Computed values

Q: What does r2SCAN give for SrThCl6 (space group R-3, #148) (applied [11-20]–[0001] shear of +2.25%)?
A: The static dielectric constant κ is 7.1.

Experimentally, unstrained GeO2 (P42/mnm) has a static permittivity of 14.5 (single crystal, in the basal plane, infrared reflectance).
Task: estimate the PBEsol result for rutile GeO2 (applied [001]–[110] shear of +4.5%).
Answer: static dielectric constant κ 14.3

Task: estimate the r2SCAN result for BaPbO3 (space group R-3, #148).
Answer: static dielectric constant κ 14.5

Q: What does PBEsol give for Ba3SrC8 (space group C2)?
A: The static dielectric constant κ is 10.3.

Task: estimate the PBEsol result for KCO2H (space group Cmcm, #63).
Answer: static dielectric constant κ 5.7

Task: estimate the r2SCAN result for CsLuSe2 (space group P63/mmc, #194) (in the unit cell of CsLuS2).
Answer: static dielectric constant κ 10.3

Q: What does PBEsol give for CsRbAuBr (space group F-43m, #216)?
A: The static dielectric constant κ is 8.7.

Q: What does r2SCAN+D3(BJ)-ATM give for InSiO3 (space group P-31m, #162)?
A: The static dielectric constant κ is 7.5.

Task: estimate the PBEsol result for Cs2MgZnSTe2 (space group Cm, #8).
Answer: static dielectric constant κ 9.5

Task: estimate the r2SCAN result for LiPbCl3 (space group Pm, #6).
Answer: static dielectric constant κ 12.3

Q: What does r2SCAN give for Sc2PbTiO6 (space group R3, #146)?
A: The static dielectric constant κ is 30.3.

Q: What does PBEsol give for Cs3RbTe2 (space group P-4m2, #115) ((001) plane strained biaxially by -0.75%)?
A: The static dielectric constant κ is 6.2.

Task: estimate the PBEsol result for Mg2Cd3ZnS6 (space group C222, #21).
Answer: static dielectric constant κ 8.5

Task: estimate the r2SCAN result for delafossite YCuO2 (space group R-3m, #166) ((11-20) plane strained biaxially by -2%).
Answer: static dielectric constant κ 10.1

Task: estimate the r2SCAN result for CaAl2Ga2O7 (space group P-1).
Answer: static dielectric constant κ 8.9

Task: estimate the PBEsol result for BaSr3Li3AgAs4 (space group Cm, #8) (remark: doubtful).
Answer: static dielectric constant κ 25.4

Task: estimate the PBEsol result for CaZn3SeTeS2 (space group Pmm2) (remark: doubtful).
Answer: static dielectric constant κ 9.6

Task: estimate the r2SCAN result for Ir2SbAsSe2 (space group P21, #4).
Answer: static dielectric constant κ 19.9

Q: What does PBEsol give for Cs2Y2S3Te (space group P3m1, #156) ((0001) plane strained biaxially by -3%) (remark: doubtful)?
A: The static dielectric constant κ is 13.4.

Q: What does r2SCAN give for K4SiCN4 (space group C2/m, #12)?
A: The static dielectric constant κ is 7.3.

Q: What does r2SCAN give for CuBS2 (space group I-42d) (+1% uniaxial strain along [110], other dimensions held)?
A: The static dielectric constant κ is 9.1.

Q: What does PBEsol give for Ba2SrWO6 (space group C2/m)?
A: The static dielectric constant κ is 26.6.

Task: estimate the PBEsol result for YSc5WO12 (space group P1, #1) ((001) plane strained biaxially by -1%).
Answer: static dielectric constant κ 27.3

Q: What does r2SCAN give for K2ZnGeO4 (space group I-4, #82) (in the unit cell of K2CdGeO4)?
A: The static dielectric constant κ is 14.3.

Task: estimate the r2SCAN result for Zn2SnSiO6 (space group R3, #146).
Answer: static dielectric constant κ 17.2

Q: What does r2SCAN give for CsIrS2 (space group R-3m, #166)?
A: The static dielectric constant κ is 10.9.

Q: What does r2SCAN+D3(BJ)-ATM give for CsLuS2 (space group P63/mmc, #194)?
A: The static dielectric constant κ is 11.2.

Task: estimate the r2SCAN result for MgHgZn2Te3Se (space group Cm, #8).
Answer: static dielectric constant κ 11.8

Q: What does PBEsol give for AuGaS2 (space group P42/m, #84) (in the unit cell of AuAlS2)?
A: The static dielectric constant κ is 6.7.

Task: estimate the PBEsol result for Rb2InSbTe4 (space group P2/m, #10) (remark: doubtful).
Answer: static dielectric constant κ 27.4

Q: What does PBEsol give for Sr2TaNO3 (space group Cmcm, #63) (-3.6% (010) biaxial strain, out-of-plane dimension fixed) (remark: doubtful)?
A: The static dielectric constant κ is 53.6.

Q: What does PBEsol give for Na6OTe2 (space group P-3m1, #164)?
A: The static dielectric constant κ is 12.5.